Calculated properties

- Ge8Sc3Y in No. 21: DFT (r2SCAN) V/N 20.2 A^3/atom
- CdSnPAs in P1, Bi substituting for P, 1 in 10: PET-OMat-S+D3(BJ) (machine-learned potential) substitution energy E_sub 0.78 eV
- In2PSb in Pm, neutral P vacancy (site 1 of 3), 24-atom cell, from the pure elements: hybrid DFT (HSE06) (remark: doubtful: it includes the strain energy of another functional's geometry) formation energy 2.27 eV
- Y2Ni2Sn, (100) film, about 7 Å thick (on the ordered crystal's own axes), with Cu for the outermost Ni: vdW-DF-C09 calculated electronic band gap 0.00 eV
- CaPd3Bi in Imma, neutral Bi-on-Ca antisite, 30-atom cell, from the pure elements: OFR2 (remark: doubtful: it includes the strain energy of another functional's geometry) formation energy 1.45 eV
- C5MoTa2Zr2 in No. 44, germanium-on-carbon substitution (site 2 of 5), substitution level 1/15: DFT (r2SCAN) lattice parameter a 3.241 Å, unit cell dimension b 4.632 Å, c-axis lattice parameter 16.15 Å, mean distance between the dopant and its 6 nearest neighbours 2.524 Å, per-atom volume change ΔV/V_0 4.166 %
- K2NiF4-type calcium orthogermanate in No. 139: DFT (r2SCAN) V/N 11.7 A^3/atom [experimental value: Ca2GeO4 (Pnma): volume = 14.46 Å³/atom (295 K, diffraction)]
- Au4Ti in No. 12, cadmium-on-gold substitution, substitution level 1/24: DFT (r2SCAN) substitution energy E_sub 0.41 eV